Calculated properties

According to DFT-PBEsol, a (100)-oriented surface of In$_{4}$CuPd [I422] (13.2 Å film) has a work function Φ of 4.2 eV.

At the DFT-PBEsol level, Al$_{2}$Pd$_{8}$Hf [Immm] shows a cell volume per atom of 15 Å³/atom.

At the DFT (LDA) level, a (100)-oriented surface of InAgGeO$_{4}$ [I$\bar{4}$] (10.8 Å film) shows an electron affinity of 6.4 eV.

At the DFT-PBEsol level, a (100)-oriented surface of RuZr$_{2}$Ge$_{2}$ [P4/mbm] (16.1 Å film) shows a computed energy band gap of 0.0 eV.

According to DFT-HSE06, a (110)-oriented surface of CuFeZr$_{3}$ [C2/m] (9.1 Å film) has a computed energy band gap of 0.0 eV.

At the DFT-PBEsol level, a neutral S vacancy (next to 1 Pt and 1 S) in BaPtS6 [P-1] (24-atom cell, from the pure elements) shows a ΔE$_{f}$ of 1.6 eV.

According to DFT (LDA), a two-dimensional crystal of MoZrTe$_{4}$ [Cm] (2 layers) has a work function Φ of 5.4 eV.

According to optB88-vdW, Sn substituting for Al (3-fold site) in Ba2Al [P-62m] (16.7% Sn) has an electronic DOS in a window of about ±0.4 eV centered on the Fermi energy of 1.083 states/eV per atom.

At the DFT-HSE06 level, a (001)-oriented surface of Ni$_{3}$Si$_{4}$ [C2/m] (17.9 Å film) shows a computed energy band gap of 0.0 eV.

At the MACE-MPA-0 (machine-learned potential) level, a neutral O interstitial in Ti3PtSe6 [R-3] (30-atom cell, from the pure elements) shows a ΔE$_{f}$ of -1.8 eV.

According to DFT (LDA), Ga$_{3}$PtSr [C2/c] has an electronic DOS in a window of about ±0.4 eV centered on the Fermi energy of 0.352 states/eV per atom.

According to DFT-HSE06, a neutral vacancy on the indium sublattice (next to 4 As) in In$_{3}$AgAs$_{2}$S$_{2}$ [P$\bar{4}$m2] (32-atom cell, from the pure elements) (remark: doubtful: it includes the strain energy of another functional's geometry) has a ΔE$_{f}$ of 4.5 eV.

According to DFT-HSE06, a (10$\bar{1}$0)-oriented surface of ZnSrO$_{2}$ [P3$_{1}$21] (6.5 Å film) has a computed direct band gap of 3.404 eV. In the lab, ZnSrO2 (Pnma) shows a band gap of 3.95 eV (nanostructure, optical absorption edge).

At the DFT-r2SCAN level, CoAl6 [P-1] shows a lattice parameter a of 2.715 angstrom, a b lattice parameter of 5.343 angstrom, a lattice constant c of 7.694 angstrom, a ρ$_{calc}$ of 3.492 g cm⁻³, a mean distance to the closest neighbouring atom of 2.517 angstrom and a mean bond length at the Co site for 10-fold coordination of 2.495 angstrom.

At the rMS-RPBEl level, LiBrF$_{4}$ [I$\bar{4}$] (remark: doubtful: it includes the strain energy of another functional's geometry) shows a ΔE$_{f}$ of -1.5 eV atom⁻¹.

According to AM05, the (11-20) surface of Rb4PtAs2 [R-3m] (14.5 Å film) has an electronic DOS in a window of about ±0.2 eV centered on the Fermi energy of 0.961 states/eV per atom.

According to MS-B86bl, a (100)-oriented surface of Ru$_{2}$MgGe$_{2}$ [I4/mmm] (8.4 Å film) has an electronic DOS in a window of about ±0.2 eV centered on the Fermi energy of 0.508 states/eV per atom.

According to DSH, the neutral hydrogen interstitial in MnHgF$_{6}$ [R$\bar{3}$] (32-atom cell) has a computed electronic gap between occupied and empty levels of 5.077 eV, a net spin magnetization integrated over the cell of 13 μB and a maximum spin magnetic moment on a single atom of 3.847 μB.

At the DFT-HSE06 level, Cu substituting for In in thortveitite-type In2Ge2O7 [C2/m] (1 in 6) shows a lattice parameter a of 6.583 angstrom, a b lattice parameter of 8.759 angstrom, a lattice constant c of 4.916 angstrom, an average nearest-neighbor distance at the 6-coordinate dopant site of 2.011 angstrom and a change in cell volume per atom of -2.907 %.

According to r²SCAN+SOC, a neutral vacancy on the zirconium sublattice in Ta$_{4}$ZrC$_{5}$ [I4/mmm] (50-atom cell, from the pure elements) has a ΔE$_{f}$ of 5.6 eV.

According to HSE06+D3, an atomically thin sheet of Ga3TeSeS [Cm, monoclinic] (layer count 1) (remark: doubtful) has an E$_{vac}$ − E$_{VBM}$ of 5.7 eV.

At the HISS level, a (001) film of Au2Ag3Zn6 (about 10 Å thick (on the ordered crystal's own axes), with Cu for the outermost Au) shows a computed energy band gap of 0.0 eV.

At the DFT-HSE06 level, Gd substituting for Mo in A15 Mo3Si [Pm-3n] (1 in 24) shows an electronic DOS in a window of about ±0.4 eV centered on the Fermi energy of 0.393 states/eV per atom, a degree of spin polarisation around E$_{F}$ of -0.82 %, a net spin magnetization integrated over the cell of 6.929 μB and a maximum spin magnetic moment on a single atom of 7.004 μB.

According to optPBE-vdW, Ir$_{3}$Na$_{3}$Cs$_{6}$O$_{2}$Cl$_{16}$ [P1] (middle pair) has a net spin magnetization integrated over the cell of 2 μB and a maximum spin magnetic moment on a single atom of 0.426 μB.